Calculated properties

Within PET-OMat-S (machine-learned potential), CoCu<sub>3</sub> (Pmmm) (remark: without LO-TO splitting) is found to have a highest Γ-point phonon frequency of 259 1/cm.
Within GGA-PBE, β-Ag<sub>2</sub>Te ((001) plane strained biaxially by +3%) (remark: doubtful) is found to have a density of states within about 0.4 eV of the Fermi energy of 0.070 states/eV per atom.
Within SevenNet-l3i5 (machine-learned potential), WNb7CN5 (#38) (remark: without LO-TO splitting) is found to have a highest Γ-point phonon frequency of 572 1/cm.
Within DFT-LDA, Mg<sub>2</sub>PBr (P-6m2) is found to have an average volume per atom of 23.5 Å³ per atom.
CoNi<sub>7</sub>Si<sub>4</sub> (P-3m1) was studied in PET-OMat-S (machine-learned potential), where its elastic modulus C<sub>44</sub> equals 56.33 GPa, its ν<sub>H</sub> equals 0.362, its speed of sound (longitudinal, polycrystalline) equals 6.279 km s⁻¹, its polycrystalline transverse sound velocity equals 2.921 km s⁻¹ and its Debye temperature from elastic wave velocities equals 441.8 K.
Within GGA-PBE, an atomically thin sheet of In<sub>2</sub>PBr (biaxial strain ε<sub>∥</sub> = -1.2%) (remark: doubtful: the k-points may have missed a band edge, or a crossing of bands) is found to have a calculated band gap of 0.24 eV.
BaSrTi<sub>2</sub>O<sub>6</sub> (P4mm) ((001) plane strained biaxially by -0.8%) was studied in PBE0+D3(BJ)-ATM, where its calculated smallest direct gap equals 4.133 eV. Measurements on BaSrTi2O6 (alloy, Pm-3m) find a smallest direct gap of 3.96 eV (film, optical transmittance).
Sc2AlGaN4 (P-1) (P-1 order with 60% unlike pairs) was studied in AM05, where its E − E(Cm ordering) equals -0.394 meV per atom.